First-principles data

When NS (P21/c) is measured, a = 4.153, b = 4.439, c = 7.637 Å (295 K, on the paper's own axes). NS [No. 14] (under 3 GPa pressure) was studied in HSE06+D3 (remark: doubtful: a label or description may not fit the structure that was computed), where its unit cell dimension a equals 4.297 angstrom, its b equals 4.504 angstrom and its cell parameter along the c axis equals 6.749 angstrom.
AlVO4 [No. 216] (under 3 GPa pressure) was studied in DFT-r2SCAN, where its volume per atom equals 20.4 Å³ per atom.
HfAu2Mg [No. 123] was studied in DFT-HSE06, where its calculated band gap equals 0.00 eV.
Within r2SCAN+D3(BJ)-ATM, ordered CdSe0.125Te0.875 [No. 115] is found to have an average electron effective mass of 0.09 m_e.
Zr2Ti2BiSb [No. 107] was studied in HSE12s, where its near-Fermi-level density of states (DOS, window half-width ≈ 0.2 eV) equals 0.503 states/eV per atom.
In4AlAs5 [I-4m2] was studied in DFT-r2SCAN, where its average electron effective mass equals 0.04 m_e.
Within AM05, Ba2CdB2O6 [No. 12] is found to have a calculated smallest direct gap of 3.297 eV.
HfNb3N4 [Pmm2] was studied in rSCAN (remark: doubtful: it includes the strain energy of another functional's geometry), where its heat of formation equals -1.51 eV atom⁻¹.
NaInBr4 [No. 82] was studied in PET-OMat-S+D3(BJ) (machine-learned potential), where its lowest optical phonon frequency at Γ (imaginary shown as negative) equals 36.60 cm⁻¹.
Within BEEF-vdW, V4C2AsSe [P-6m2] is found to have a calculated band gap of 0.00 eV.
Within DFT-r2SCAN, ZrRh2Zn [Fm-3m] is found to have an electron-phonon coupling constant λ of 0.118 and an electron mean free path (EMFP) at 300 K of 23.41 nm.
Sc2TiMgN [No. 123] was studied in r2SCAN+D3(BJ), where its near-Fermi-level density of states (DOS, window half-width ≈ 0.4 eV) equals 0.662 states/eV per atom.
BaHfPb2O6 [No. 99] was studied in DFT-HSE06, where its calculated smallest direct gap equals 2.673 eV.
Within PET-OMAD-S (machine-learned potential), ordered Sc0.5Ga0.5N [No. 10] ((100) biaxial strain, ε = -1.2%) is found to have a volume per atom of 10.2 Å³ per atom.
Within SevenNet-l3i5 (machine-learned potential), CaPtN [No. 131] is found to have a volume per atom of 16.9 Å³ per atom.
MgZn2O3 [I-4m2] (at 15 GPa) was studied in rigid-ion Morse (force field), where its volume per atom equals 10.8 Å³ per atom.
BaGa2O4 [C2] was studied in DFT-r2SCAN, where its bulk modulus K equals 75 GPa.
Within DFT-HSE06, Li2TlGaTe4 [No. 82] is found to have a calculated smallest direct gap of 1.743 eV.
S [No. 67] (under 2 GPa pressure) was studied in rVV10, where its lowest optical phonon frequency at Γ (imaginary shown as negative) equals 98.19 cm⁻¹.
Within DFT-r2SCAN, BaPt2As [No. 122] (under 1.5 GPa pressure) is found to have a relative volume variation of -1.933 %.
Within DFT-HSE06, LuRhAu2 [No. 123] is found to have a c33 of 217.0 GPa, a c44 of 87.37 GPa, an isotropic Poisson ratio (VRH) of 0.349, a longitudinal sound speed in the polycrystalline material of 3.660 km/s, a shear sound speed (polycrystalline) of 1.763 km/s and a Debye temperature from elastic constants of 226.9 K.
Within DFT-HSE06, Ta6CN5 [No. 162] is found to have a heat of formation of -1.11 eV atom⁻¹.
Within rVV10, HfPtSSe3 [No. 156] ((0001) biaxial strain, ε = +1.5%) is found to have a lowest optical phonon frequency at Γ (imaginary shown as negative) of 23.79 cm⁻¹.
Within HISS, MoIr3 [P63/mmc] is found to have a calculated band gap of 0.00 eV.
LuCuS2 [No. 113] was studied in DFT-r2SCAN, where its volumetric mass density equals 6.489 g/cm^3, its mean NN distance equals 2.472 angstrom, its unit cell dimension a equals 6.161 angstrom, its cell parameter along the c axis equals 4.080 angstrom and its ⟨d⟩ from the Lu site to its 6 NNs equals 2.661 angstrom.
Within DFT-PBEsol, ordered Pd3AuMg1.5Cd0.5 [No. 107] is found to have a lowest optical phonon frequency at Γ (imaginary shown as negative) of 17.70 cm⁻¹.
Within AM05, HfNbO4 [No. 119] (under 4 GPa pressure) is found to have a volume per atom of 13.1 Å³ per atom.
Cs3F2Cl [No. 164] was studied in WC (remark: doubtful), where its mh* (harmonic average over directions) equals 4.226 m_e.
ordered In0.6Ga0.2Al0.2Sb [No. 8] was studied in DFT-r2SCAN, where its volume per atom equals 32.6 Å³ per atom.
Cs2LiInF6 [No. 164] was studied in DFT-PBEsol, where its Voigt–Reuss–Hill shear modulus equals 8.67 GPa, its isotropic Young's modulus in the Voigt–Reuss–Hill (VRH) scheme equals 23.14 GPa, its c11 equals 38.35 GPa, its c12 equals 16.23 GPa and its c13 equals 8.61 GPa.
Within r2SCAN+D3(BJ), BeZnTe2 [No. 156] (-2.25% biaxial strain parallel to (0001), zero out-of-plane strain) is found to have a calculated band gap of 1.97 eV.
When SnO2 (P42/mnm) is measured, the band gap is 3.5 eV (n-type electrode). tetragonal rutile SnO2 (shear strain of +3.6% between the [001] and [110] directions) was studied in HISS, where its calculated smallest direct gap equals 4.372 eV, its E_strained − E_unstrained equals 5.331 meV/atom and its τ equals 4.034 GPa.